According to DFT-PBEsol, substitutional Ni on the Pt site (site 3 of 4) in tetragonal AuPd₂Pt₉ in P4/mmm (1-in-36 replacement) (remark: doubtful) has a net spin moment of the cell of 2.073 μB.
At the DFT (LDA) level, the hexagonal AlCCrTi (11-20) surface in P-6m2 (film thickness 4.4 Å) shows a work function of 3.7 eV.
At the hybrid DFT (HSE06) level, Ba5SrS5O in Cm shows a calculated band gap of 3.3 eV.
According to HSE12s, orthorhombic GaTl₂Zr in Fmmm has a volume of 22 Å³ per atom.
At the r²SCAN+D3(BJ) level, Bi3SbSeTe5 in Pm shows a volume of 33 Å³ per atom.
At the r²SCAN+rVV10 level, the rhombohedral Ni₇Ti₆ (10-11) surface in R-3m (film thickness 4.0 Å) shows a density of states within about 0.2 eV of the Fermi level of 1.350 states/eV per atom.
At the vdW-DF-C09 level, a (001) film of FeRh2Al8 (about 11 Å thick (on the ordered crystal's own axes)) (remark: not the ground state) shows a work function of 4.4 eV.
According to hybrid DFT (HSE06), the (11-20) surface of MgZn3S3Se in P3m1 (9.7 Å film) has an ionization energy of 6.5 eV.
According to DFT (r2SCAN), a neutral Se-on-Pb antisite (site 3 of 7) in Pb7S4Se3 in P1 (28-atom cell) (remark: doubtful) has a net spin moment of the cell of 0.167 μB and a largest spin moment on one atom of 0.048 μB.
At the EAM (force field) level, tetragonal MoW₈ in I4/mmm shows a volume of 16 Å³ per atom.
At the hybrid DFT (HSE06) level, substitutional S on the Se site in a sheet of BrCrSe (1-in-12 replacement) shows an electron affinity of 5.4 eV.
At the DFT (r2SCAN) level, a neutral Fe vacancy (site 3 of 6) in MnFe14Ga in Cmmm (32-atom cell, from the pure elements) shows a formation energy of 1.5 eV.
According to DFT-PBEsol, the (110) surface of CaY2Se4 in Imma (14.5 Å film) has an electron affinity of 3.9 eV.
According to hybrid DFT (HSE06), tetragonal Ge₂O₇Y₂ has a volume of 13 Å³ per atom. Experiment gives it a volume of 13.02 Å³/atom (diffraction).
At the MACE-MPA-0 (machine-learned potential) level, substitutional Cu on the Co site in tetragonal Al₅CoIr₄ in P4/mmm (1-in-4 replacement) shows a substitution energy of 0.7 eV.
At the r²SCAN+D3(BJ)-ATM level, substitutional Li on the Pt site in half-Heusler GePtTi (1-in-8 replacement) shows a net spin moment of the cell of 1 μB and a largest spin moment on one atom of 0.132 μB.
At the DFT (r2SCAN) level, hexagonal NiSn in P6/mmm shows a lattice constant a of 5.261 Å, a lattice constant c of 4.268 Å, a density of 8.640 g/cm³, a mean distance to the nearest neighbour of 2.621 Å and a shortest distance between two atoms of 2.619 Å.
At the r²SCAN+SOC level, a neutral Ag vacancy in Ca2AuAg in Fm-3m (32-atom cell) shows a density of states within about 0.4 eV of the Fermi level of 0.588 states/eV per atom.
According to hybrid DFT (HSE06), Mn substituting for V in Ta2VO6 in P42/mnm (1 in 4) (remark: not the ground state) has a calculated widest gap near the Fermi level of 1.322 eV, a calculated gap between filled and empty levels of 1.322 eV, a net spin moment of the cell of 14 μB and a largest spin moment on one atom of 4.557 μB.
According to r²SCAN+D3(BJ)-ATM, substitutional Cd on the Al site in tetragonal AlIn₄Sb₅ in I-4 (1-in-4 replacement) has a calculated widest gap near the Fermi level of 0.426 eV and a calculated gap between filled and empty levels of 0.000 eV.
At the DFT-PBEsol level, a (100) thin film of CuHfSi₂ (~7 Å thick, outermost Cu replaced by Au) shows a work function of 4.7 eV.
At the rVV10 level, substitutional Sb on the Pt site (site 4 of 4) in trigonal Pt₄SSe₇ in P3m1 (1-in-12 replacement) shows a substitution energy of 0.8 eV.
According to PET-OMat-S (machine-learned potential), monoclinic CaHf₂Sb₄Sr in P2/m has an energy of mixing from CaHfSb2 and SrHfSb2 in the R-3m structure of 5.699 meV/atom.
At the hybrid DFT (HSE06) level, AlGa3Ge4O14 in P1 (remark: doubtful: it includes the strain energy of another functional's geometry) shows an energy of mixing from Al2Ge2O7 and Ga2Ge2O7 in the C2/c structure of 1.212 meV/atom.